First-principles data

We ran EAM (force field) on face-centered cubic Ag (+3% uniaxial strain along [110]) and found that its V/N is 17.3 A^3/atom. When unstrained Ag (Fm-3m) is measured, the volume is 17.06 Å³/atom (diffraction).
When LaRu3Si2 (P6/mmm) (+1.5% biaxial strain in the (0001) plane) is calculated with DFT-PBEsol (remark: doubtful), the avg. in-plane stress (+ = tension) is 1.493 GPa.
We ran DFT-PBEsol on intermetallic AuCuSn2 (P-3m1, no. 164) (-2.4% uniaxial strain along [0001]) and found that its lattice parameter along the a axis is 4.261 angstrom, its c is 5.107 angstrom, its density ρ is 10.30 g/cm^3, its mean nearest-neighbour (NN) spacing is 2.638 angstrom, its smallest first-neighbour distance of tin is 2.723 angstrom and its longest Sn–X distance (X = first-shell neighbor) is 2.824 angstrom. As measured, unstrained AuCuSn2 (P-3m1) has a = 4.26, c = 5.269 Å (single crystal, X-ray diffraction).
We ran DFT-PBEsol on hafnium zirconium oxide (HfZrO4) (Pc, no. 7) and found that its V/N is 11.1 A^3/atom.
When an atomically thin sheet of As2 Br2 Ta1 V1 (+1% biaxial strain in its plane) is calculated with DFT-PBEsol, the net spin moment is 0.18 μB/atom.
We ran DFT-PBEsol on zirconium tungsten nitride (ZrWN2) (R-3m, no. 166) and found that its N(E) within ~0.2 eV of E_F is 0.443 states/eV per atom and its mean Fermi speed is 6.320 10⁵ m/s.
We ran WC on In1 N1 P1 Sc1 (P3m1, no. 156) (+2.25% biaxial strain in the (0001) plane) and found that its computed minimum direct energy gap is 1.290 eV.
We ran GFN1-xTB (tight binding) on gallium indium arsenide (Ga5InAs6) (P3m1, no. 156) and found that its Hill-averaged shear modulus G_H is 22.36 GPa, its Young's modulus (Voigt–Reuss–Hill average) is 59.46 GPa, its C11 is 90.72 GPa, its C12 is 44.03 GPa, its C13 is 39.95 GPa and its C33 is 93.69 GPa.